compound	symmetry	system	theory	result	experiment
scandium pyrosilicate (Sc2Si2O7)	P2_1/m	-	DFT-r2SCAN	average volume per atom 11 Å³ per atom	Sc2Si2O7 (C2/m): volume = 11.47 Å³/atom (diffraction)
ZnSnAsP	I2_12_12_1	-	full matrix elements in PBEsol, on HSE06's bands	μe from full e–ph matrix elements 10000 cm²/(V s)	-
CaAuIn2	Cmcm	-	optB86b-vdW	average volume per atom 24 Å³ per atom	volume = 23.29 Å³/atom (diffraction)
Heusler Fe2TiSi	-	-	r2SCAN, quasi-harmonic to first order	αV/3 at 300 K (r2SCAN) 6.5 10⁻⁶/K; average linear thermal expansion coefficient from 300 to 1000 K calculated with r2SCAN 7.4 10⁻⁶/K; Grüneisen γ (300 K, r²SCAN) 1.56; thermal pressure coefficient αK_T at 300 K calculated with r²SCAN 4.83 MPa/K	-
RbAu3Cd5	Cmcm	(130) surface	DFT-r2SCAN	work function φ 3.6 eV	-
YSe3	Cmcm	-	rev-vdW-DF2	average volume per atom 23 Å³ per atom	-
GaSiTe3	P-31m	-	r2SCAN+rVV10	lattice thermal conductivity along the a axis at 300 K from the Boltzmann transport equation with r2SCAN 1.51 W/mK; κL along b at 300 K (r2SCAN, phonon BTE) 1.51 W/mK; κL along c at 300 K (r2SCAN-BTE) 0.74 W/mK; mean free path above which phonons carry half of the heat at 300 K (Boltzmann transport, r²SCAN) 23.7 nm; mean κ_lat at 300 K with no phonon–isotope scattering (r2SCAN phonon BTE) 1.27 W/mK; τ_4ph⁻¹/τ_tot⁻¹ for heat-carrying modes (r2SCAN-BTE, T = 300 K) 6.6 %	-
CoTa6C3S6	C2/m	-	DFT-r2SCAN	B0 120 GPa	-